Simulation summary

crystal, space group, functional, result, expt.
Au7Ag2, P-31m, SevenNet-l3i5 (machine-learned potential), elastic tensor component C44 9.79 GPa; Hill-averaged Poisson ratio 0.445; longitudinal wave speed c_L in a polycrystal 2.964 km s⁻¹; polycrystalline transverse sound velocity 0.934 km s⁻¹; Debye temperature from elastic constants 120.6 K, -
Cr3Mn4, I4/mmm, MEAM (force field), elastic tensor component C44 86.33 GPa; Hill-averaged Poisson ratio 0.313; longitudinal wave speed c_L in a polycrystal 5.728 km s⁻¹; polycrystalline transverse sound velocity 2.987 km s⁻¹; Debye temperature from elastic constants 431.7 K, -
Hf3Zr2C2N3, I4mm, SevenNet-0 (machine-learned potential), elastic tensor component C44 94.51 GPa; Hill-averaged Poisson ratio 0.289; longitudinal wave speed c_L in a polycrystal 6.157 km s⁻¹; polycrystalline transverse sound velocity 3.353 km s⁻¹; Debye temperature from elastic constants 482.6 K, -
geikielite (MgTiO3), R-3, r²SCAN, elastic tensor component C44 88.15 GPa; Hill-averaged Poisson ratio 0.274; longitudinal wave speed c_L in a polycrystal 8.926 km s⁻¹; polycrystalline transverse sound velocity 4.979 km s⁻¹; Debye temperature from elastic constants 760.4 K, "longitudinal speed of sound 8.38 km/s (ilmenite structure, polycrystal), transverse speed of sound 4.49 km/s (ilmenite structure, polycrystal), Debye temperature 687 K (from elastic constants, from the density and sound velocities measured by Liebermann)"
IrPd2Zn5, I4/mmm, PET-OMat-S (machine-learned potential), elastic tensor component C44 70.33 GPa; Hill-averaged Poisson ratio 0.343; longitudinal wave speed c_L in a polycrystal 4.408 km s⁻¹; polycrystalline transverse sound velocity 2.154 km s⁻¹; Debye temperature from elastic constants 296.4 K, -
Sc6ZnSb2, P-62m, SevenNet-0 (machine-learned potential), elastic tensor component C44 14.86 GPa; Hill-averaged Poisson ratio 0.401, -
Ba2AgSbO6, I4/m, PBEsol, elastic tensor component C44 21.51 GPa; Hill-averaged Poisson ratio 0.344; longitudinal wave speed c_L in a polycrystal 4.842 km s⁻¹; polycrystalline transverse sound velocity 2.360 km s⁻¹; Debye temperature from elastic constants 324.5 K, -
PdAu2Sn3, R-3c, SevenNet-l3i5 (machine-learned potential), elastic tensor component C44 19.61 GPa; Hill-averaged Poisson ratio 0.395, -